First-principles data

Compound & Symmetry & System & measured & Functional & V/N [Å³ per atom] \\
\hline
calcite-type ScBO3 & R-3c & - & volume 9.93 Å³/atom (diffraction) & PBE & 10 \\
Ta3SnS6 & P6_3/mcm & -2.4% biaxial strain in the (11-20) plane & - & MACE-MPA-0 (machine-learned potential) & 21 \\
BaPb & Cmcm & -1.6% biaxial strain in the (001) plane & - & MACE-MPA-0 (machine-learned potential) & 42 \\
CoPdGeSi & P4mm & - & - & LAK & 14 \\
GaN & P-6m2 & - & GaN (P63mc): volume 11.52 Å³/atom (diffraction) & PBEsol & 10 \\
zincblende AlP & F-43m & +1.6% biaxial strain in the (001) plane & - & GFN1-xTB (tight binding) & 22 \\
ordered In0.5Ga0.5N & P3m1 & +1.2% uniaxial strain along [0001] & - & GFN1-xTB (tight binding) & 15 \\
high-pressure δ-V2O5 & - & - & V2O5 (Pmmn): volume 12.91 Å³/atom (diffraction) & MACE-MPA-0 (machine-learned potential) & 11 \\
ordered Ge0.2Si0.8 & Cm & - & - & PET-OMat-S (machine-learned potential) & 21 \\
cubic perovskite BaZrO3 & - & -2.25% biaxial strain in the (001) plane & unstrained BaZrO3 (Pm-3m): volume 14.73 Å³/atom (diffraction) & PBEsol & 14 \\
InLiO & P4/mmm & - & - & MACE-MPA-0 (machine-learned potential) & 14 \\
ordered W0.5Mo0.5O3 & Amm2 & +3% uniaxial strain along [010] & - & LDA & 14 \\